{"formula": "rhombohedral lead zirconate", "sg": "R3m", "measured": "PbZrO3 (Pbam): density 8.3 g/cm³", "xc": "DFT (r2SCAN)", "crystallographic density D_x [g/cm^3]": 7.806, "avg. NN distance r_NN [Å]": 2.108, "lattice parameter a [Å]": 5.900, "unit cell dimension c [Å]": 7.333, "average Zr-site bond length (6 nearest neighbors) [Å]": 2.113}
{"formula": "Nb₂MoRu₄Ir intermetallic", "sg": "P4/mmm", "xc": "DFT (PBEsol)", "crystallographic density D_x [g/cm^3]": 12.46, "avg. NN distance r_NN [Å]": 2.734, "lattice parameter a [Å]": 3.898, "unit cell dimension c [Å]": 7.703, "average Ir-site bond length (14 nearest neighbors) [Å]": 2.896}
{"formula": "Mn4Fe2Si5Ge", "sg": "Imm2", "xc": "DFT (r2SCAN)", "crystallographic density D_x [g/cm^3]": 5.479, "avg. NN distance r_NN [Å]": 2.416, "lattice parameter a [Å]": 4.942, "unit-cell parameter b [Å]": 7.949, "unit cell dimension c [Å]": 8.403, "average distance from Ge to its 6 nearest neighbors [Å]": 2.460}
{"formula": "PtAg₂Cu₄ intermetallic", "sg": "I4/mmm", "xc": "DFT (r2SCAN)", "crystallographic density D_x [g/cm^3]": 10.43, "avg. NN distance r_NN [Å]": 2.635, "lattice parameter a [Å]": 5.398, "unit cell dimension c [Å]": 7.267, "average Ag-site bond length (10 nearest neighbors) [Å]": 2.648}
{"formula": "V5Mo2", "sg": "I4/mmm", "xc": "DFT (r2SCAN)", "crystallographic density D_x [g/cm^3]": 7.643, "avg. NN distance r_NN [Å]": 2.614, "lattice parameter a [Å]": 3.035, "unit cell dimension c [Å]": 21.07, "mean radius of the first coordination shell around the vanadium site [Å]": 2.710}
{"formula": "BaGa3Mg", "sg": "I4mm", "xc": "DFT (r2SCAN)", "crystallographic density D_x [g/cm^3]": 5.111, "avg. NN distance r_NN [Å]": 2.870, "lattice parameter a [Å]": 4.578, "unit cell dimension c [Å]": 11.50, "average Mg-site bond length (5 nearest neighbors) [Å]": 2.764}
{"formula": "Ga₄Si (gallium silicide)", "sg": "I4/m", "xc": "DFT (PBEsol)", "crystallographic density D_x [g/cm^3]": 5.964, "avg. NN distance r_NN [Å]": 2.790, "lattice parameter a [Å]": 6.792, "unit cell dimension c [Å]": 3.705, "average Ga-site bond length (12 nearest neighbors) [Å]": 2.908}
{"formula": "HfGe₃Si₂N₈", "sg": "R3m", "xc": "DFT (r2SCAN)", "crystallographic density D_x [g/cm^3]": 6.708, "avg. NN distance r_NN [Å]": 1.886, "lattice parameter a [Å]": 5.841, "unit cell dimension c [Å]": 14.19, "average Hf-site bond length (4 nearest neighbors) [Å]": 1.989}
{"formula": "B₈As₇P", "sg": "P3m1", "xc": "DFT (r2SCAN)", "crystallographic density D_x [g/cm^3]": 4.963, "avg. NN distance r_NN [Å]": 2.032, "lattice parameter a [Å]": 6.690, "unit cell dimension c [Å]": 5.542, "average distance from P to its 4 nearest neighbors [Å]": 1.989, "average distance from As to its 4 nearest neighbors [Å]": 2.069}
{"formula": "Sc₄CuPd₃ intermetallic", "sg": "P4/mmm", "xc": "DFT (r2SCAN)", "crystallographic density D_x [g/cm^3]": 6.625, "avg. NN distance r_NN [Å]": 2.831, "lattice parameter a [Å]": 3.284, "unit cell dimension c [Å]": 13.07, "average Cu-site bond length (8 nearest neighbors) [Å]": 2.821}
{"formula": "PdNiSn₂ intermetallic", "sg": "P4/mmm", "xc": "DFT (r2SCAN)", "crystallographic density D_x [g/cm^3]": 9.702, "avg. NN distance r_NN [Å]": 2.789, "lattice parameter a [Å]": 3.189, "unit cell dimension c [Å]": 6.773, "average Sn-site bond length (13 nearest neighbors) [Å]": 2.962}
{"formula": "V₅Pd intermetallic", "sg": "P4/mmm", "xc": "DFT (PBEsol)", "crystallographic density D_x [g/cm^3]": 7.558, "avg. NN distance r_NN [Å]": 2.541, "lattice parameter a [Å]": 2.975, "unit cell dimension c [Å]": 8.964, "average V-site bond length (12 nearest neighbors) [Å]": 2.691}
{"formula": "Mg3Hf2ZrO9", "sg": "Cmmm", "xc": "hybrid DFT (HSE06)", "crystallographic density D_x [g/cm^3]": 5.402, "avg. NN distance r_NN [Å]": 2.041, "lattice parameter a [Å]": 5.684, "unit-cell parameter b [Å]": 18.13, "unit cell dimension c [Å]": 3.968, "average Mg-site bond length (12 nearest neighbors) [Å]": 2.836}
{"formula": "BaCd₂P₂ (barium cadmium phosphide)", "sg": "P-3m1", "measured": "a = 4.402 Å (powder, Guinier X-ray diffraction)", "xc": "DFT (r2SCAN)", "crystallographic density D_x [g/cm^3]": 5.462, "avg. NN distance r_NN [Å]": 2.789, "lattice parameter a [Å]": 4.426, "unit cell dimension c [Å]": 7.601, "average Ba-site bond length (6 nearest neighbors) [Å]": 3.263}
{"formula": "ordered AlP₀.₈Sb₀.₂", "sg": "R3m", "xc": "DFT (r2SCAN)", "crystallographic density D_x [g/cm^3]": 2.854, "avg. NN distance r_NN [Å]": 2.395, "lattice parameter a [Å]": 3.965, "unit cell dimension c [Å]": 48.78, "average Al-site bond length (4 nearest neighbors) [Å]": 2.435}
{"formula": "LiAg₅In₂Al₄Se₁₂", "sg": "I-4", "xc": "hybrid DFT (HSE06)", "crystallographic density D_x [g/cm^3]": 4.937, "avg. NN distance r_NN [Å]": 2.480, "lattice parameter a [Å]": 6.044, "unit cell dimension c [Å]": 33.73, "average distance from Ag to its 4 nearest neighbors [Å]": 2.673, "average distance from Li to its 4 nearest neighbors [Å]": 2.592}